First-principles data

Ni9GaB8 (space group Cmcm), interstitial C | r²SCAN | binding energy of one added C atom -3.18 eV | volume that one added C atom takes up 8.9 Å³ | change of the cell's net moment with one C atom added 0.00 μB
tetragonal FeGaAl (space group P4/nmm) | r²SCAN | density 6.48 g/cm³ | energy above competing phases 86 meV/atom | cohesive energy 3.80 eV/atom | states at Fermi level 0.03 per eV per atom
MgSnP2 (space group I-42d) | an optimally tuned hybrid (PBE-based) | tuned share of exact exchange at short range 23.6 % | spread of the Wannier function that it's tuned on 2.93 Å²
(01-12) rhombohedral Sc2(CN2)3 surface (space group R-3c) | r²SCAN+rVV10 | ionization potential 6.62 eV
(110) cubic Cu15Si4 surface (space group I-43d) | r²SCAN | surface energy 1.61 J/m²
triclinic Ni16GeP5 (space group P-1) | r²SCAN | net moment 0.00 μB per atom
monoclinic Pb24O47(OH) (space group Pm), without spin polarization | r²SCAN | volume 14.0 Å³ per atom
rhombohedral MnAs2Se4 (space group R-3m) | r²SCAN+rVV10 | net moment 0.00 μB per atom
tetragonal Pb4Sn11WTe16 (space group I4/mmm) | r²SCAN+rVV10 | energy of formation -0.22 eV per atom
(010) orthorhombic Hf24MnSi15 surface (space group Imm2) | r²SCAN | surface energy 2.46 J/m²
tetragonal ordered GaSb0.75As0.25 (space group I-42m) | r²SCAN+rVV10 | net moment 0.00 μB per atom
tetragonal Mn3FeAl4 (space group I4/mmm) | r²SCAN | energy of formation -0.30 eV per atom
Hf2CuGe4 (space group Cmcm) | r²SCAN | volume 16.8 Å³ per atom [experiment: volume = 16.57 Å³/atom (diffraction)]
Tl2ZrS3 (space group P21/m), (001) surface | r²SCAN+rVV10 | ionization potential 4.41 eV
TiW7 (space group P4/mmm) | r²SCAN | net moment 0.00 μB per atom
As2TeS6 (space group C2/m) | r²SCAN+D4 | bulk modulus 38 GPa
cubic La32ON31 (space group Pm-3m), without spin polarization | r²SCAN | density 6.83 g/cm³ | cohesive energy 5.91 eV/atom | states at Fermi level 0.08 per eV per atom
orthorhombic Ca3PbS4 (space group Pmmm) | r²SCAN+rVV10 | energy of formation -2.02 eV per atom
(201) tetragonal Y2MgGe2 surface (space group P4/mbm) | r²SCAN | surface energy 1.26 J/m²
hexagonal Sc6ZnTe2 (space group P-62m) | r²SCAN+rVV10 | shear modulus 50 GPa | Young's modulus 123 GPa
(10-14) rhombohedral ordered Ba0.5Sr0.5O surface (space group R-3m) | r²SCAN | semilocal electron affinity 0.59 eV | semilocal ionisation energy 3.61 eV
Ga2MoO6 (space group P42/mnm), (110) surface | r²SCAN | ionization potential 7.65 eV
(312) tetragonal CdBe4Te5 surface (space group I-4), against: water | band alignment (HSE06, as a correction to r²SCAN+rVV10) | margin for making hydrogen at pH 7 by HSE06 1.14 eV | margin for making oxygen at pH 7 by HSE06 0.37 eV | limiting margin for splitting neutral water by HSE06 at the most stable face 0.37 eV
rhombohedral GdB (space group R-3m) | r²SCAN+rVV10 | volume 17.3 Å³ per atom
tetragonal ZrRh2Au (space group P4/mmm) | r²SCAN (remark: the magnetic order is undecided) | net moment 0.09 μB per atom
Cs2Bi2O5 (space group Imma), (011) surface | r²SCAN | surface energy 0.32 J/m²
Ba16Mn7SnO32 (space group C2/m) | r²SCAN+U | bulk modulus 106 GPa
trigonal La2Pd12Si7 (space group P-3) | r²SCAN | shear modulus 57 GPa | Young's modulus 152 GPa
γ-B | r²SCAN | energy of formation 0.03 eV per atom [experiment: B (amorphous): formation enthalpy = 4 kJ/mol (298.15 K)]
rhombohedral Ag16Ta15ReO48 (space group R-3) | r²SCAN | shear modulus 77 GPa | Young's modulus 204 GPa
hexagonal Nb5N6 (space group P63/mcm), interstitial Co atom | r²SCAN | binding energy of one added Co atom -1.58 eV | volume that one added Co atom takes up 3.6 Å³ | change of the cell's net moment with one Co atom added 1.84 μB
triclinic Li3TlNb8O22 (space group P1) | r²SCANh | energy of formation -2.75 eV per atom